DFT results

According to HSE06+D3(BJ), Mo3TaSe7Te in P3m1 (pressurized to 1.5 GPa) has a calculated energy gap of 0.0 eV. According to HSE06 hybrid DFT, C40 VSi2 in P6222 (+1% biaxial strain in the (11-20) plane) has an average DOS within approximately ±0.2 eV of the Fermi level of 0.381 states/eV per atom, a strain energy of 3.906 meV per atom and an average in-plane normal stress (+ tensile, − compressive) of 4.924 GPa. According to PET-MAD-S 1.6 (machine-learned potential), PtSrO3 in P63mc has a lowest optical phonon frequency at Γ (imaginary shown as negative) of -97.65 cm^-1. According to r²SCAN+rVV10, SnIn4O8 in C2/m has a m_e* of 0.23 m_e. At the HSE12s level, Sn2Al3CuY3 in P-62m shows a bulk modulus B_0 of 76 GPa. At the DFT (PBEsol) level, AgCuFr2O4 in Amm2 (remark: without LO-TO splitting) shows a top zone-centre optical mode of 622 cm^-1. At the r2SCAN meta-GGA level, KNaPb2Br6 in R3 shows a lowest optical phonon frequency at Γ (imaginary shown as negative) of 38.68 cm^-1, an average high-frequency dielectric constant of 3.806, a long-wavelength refractive index n_∞ averaged over polarisation directions of 1.951 and a birefringence (n_e − n_o) of 0.015. At the MACE-MPA-0+D3(BJ) (machine-learned potential) level, SnBaLiNaO4 in I-4 shows a bulk modulus B_0 of 69 GPa. According to rVV10, AuTlBr4 in C2/m (-0.75% biaxial strain in the (010) plane) has a V/N of 33 Å³/atom. At the SevenNet-l3i5 (machine-learned potential) level, Sc2ZnO in R3m shows a bulk modulus B_0 of 141 GPa. According to HSE06 hybrid DFT, Ni5Nb in P-62m has an average DOS within approximately ±0.2 eV of the Fermi level of 0.569 states/eV per atom, a G_Hill of 74.17 GPa, an E_VRH of 200.4 GPa, a single-crystal elastic constant C11 of 322.5 GPa, a single-crystal elastic constant C12 of 196.6 GPa and a single-crystal elastic constant C13 of 145.9 GPa. At the PET-MAD-S 1.6 (machine-learned potential) level, Ag3PS4 (silver thiophosphate) in P-43m (under biaxial strain of +0.5% in the (111) plane) (remark: without LO-TO splitting) shows a top zone-centre optical mode of 471 cm^-1. According to SCAN, PbCdSSe in P63mc has a m_e* of 0.50 m_e. According to HSE06 hybrid DFT, Cu2RbCs3As2 in Pm has a calculated energy gap of 1.6 eV. According to r²SCAN+rVV10, BN in P-6m2 (+1% uniaxial strain along [0001]) (remark: doubtful) has a unit-cell edge length c of 6.572 angstrom. Measurements on unstrained BN (α-BN, graphite type, P-6m2) find a = 2.504, c = 6.674 Å. According to DFT-LDA, Co3ScB2 in P6/mmm has a V/N of 10 Å³/atom. Measurements on it find a volume of 10.23 Å³/atom (diffraction). According to HSE03, HfTaAg in P4/nmm has a V/N of 19 Å³/atom. At the r2SCAN meta-GGA level, LaSeF (lanthanum fluoride selenide) in P63/mmc shows a formation energy per atom of -3.3 eV atom⁻¹. At the PET-OMAD-S (machine-learned potential) level, AgBiO3 (silver bismuthate) in C2/m (remark: without LO-TO splitting) shows a top zone-centre optical mode of 506 cm^-1. At the HSE06 hybrid DFT level, ZnTl2 in I4/mcm shows a calculated energy gap of 0.0 eV. According to PET-OMat-S (machine-learned potential), Al8CoFeCr2 in I4/mmm (remark: not the ground state) has a formation energy per atom of -0.2 eV atom⁻¹. According to r2SCAN meta-GGA, AgYTe2 in P3m1 has a V/N of 32 Å³/atom. According to AK13, Al2BaS2Se2 in Cccm has a m_e* of 0.71 m_e. At the r2SCAN meta-GGA level, Ga3PSb2 in P3m1 (pressurized to 2 GPa) shows an average DOS within approximately ±0.2 eV of the Fermi level of 0.026 states/eV per atom. According to TM, PbMnSc in P63/mmc has a calculated energy gap of 0.0 eV. At the rigid-ion Morse (force field) level, Zn2SiO4 (zinc silicate) in P-3m1 (remark: without LO-TO splitting) shows a top zone-centre optical mode of 897 cm^-1. According to DFT-LDA, Ta2ScLuO8 in P2 has a V/N of 12 Å³/atom. At the DFT (PBEsol) level, AlNaSTe in I212121 shows a static k value of 9. At the HSE06 hybrid DFT level, Cu3Mg3Ge in R-3m shows a formation energy per atom of 0.0 eV atom⁻¹. According to WC, SnCdPbSe3 in P3m1 (remark: doubtful: the gap is so narrow that the bands may be crossed or inverted) has a calculated minimum direct energy gap of 0.229 eV. At the DFT (PBEsol) level, Ag2CuVTe4 in P-42m shows a hole effective mass m_h* harmonically averaged over directions of 0.492 m_e, a G_Hill of 11.68 GPa, an E_VRH of 30.36 GPa, a single-crystal elastic constant C11 of 44.26 GPa and a single-crystal elastic constant C12 of 14.14 GPa. At the LDA (VWN) level, Pb6SnTe7 in R-3m shows a calculated energy gap of 0.6 eV.